Simulation summary

Ni2CuSn in Ama2, P = 4 GPa | PET-OMAD-S (machine-learned potential) | volume per atom 12.5 Å³ per atom [expt.: Ni2CuSn (Fm-3m) at ambient pressure: volume 13.05 Å³/atom (diffraction)]
Pt6AgAu in P4/mmm | TPSS | DOS within ~0.2 eV of EF 0.925 states/eV per atom
InSnCrH6 in P-6m2 | DFT-LDA | magnetic moment per atom 0.11 Bohr magnetons per atom
Ta3NbO10 in Cm, +1.6% biaxial strain in the (001) plane | evGW@r2SCAN | calculated electronic band gap 3.62 eV
MoSnTe4 in Cmc21, on the lattice of ZrSnTe4 | mBEEF | DOS within ~0.4 eV of EF 0.387 states/eV per atom | spin polarisation near the Fermi level 4.24 % | largest single-site spin moment (m_max) 1.238 μ_B
Pt2Ni3Pb4 in P3m1 | GGA-PBEsol | bulk modulus 118 GPa
V2CoIrSi2 in P-4m2, ε_[110] = -1%, uniaxial | HSE | calculated minimum direct band gap 1.372 eV | elastic strain energy 1.015 meV/atom | axial stress under uniaxial loading (tensile positive) -2.288 GPa
MgHg3S3Te in P3m1 | PET-OMat-S (machine-learned potential) | formation energy per atom -0.40 eV atom⁻¹
sodium lanthanum titanate in P4/mmm | r²SCAN | calculated density 5.019 g/cm3 | ⟨dNN⟩ 2.084 Å | lattice parameter a 3.866 Å | c-axis lattice parameter 7.827 Å | average Ti-site bond length (6 nearest neighbors) 1.948 Å
PbTi3O7 in P21/m | GGA-PBEsol | volume per atom 12.0 Å³ per atom
Ti2S3Te in P3m1, P = 4 GPa | HSE06+D3(BJ) | calculated electronic band gap 0.00 eV
Cu2In3Bi2 in C2/m | HSE12 | DOS within ~0.2 eV of EF 0.305 states/eV per atom